First-principles data

When Pd5Ca in P6/mmm is calculated with DFT (PBEsol), the volume is 17.5 Å³/atom. Experiment gives it a volume of 16.15 Å³/atom (diffraction).
We ran revTPSS on A15 V3Ge in Pm-3n and found that its volume is 13.2 Å³/atom. Experimentally, it has a volume of 13.65 Å³/atom (diffraction).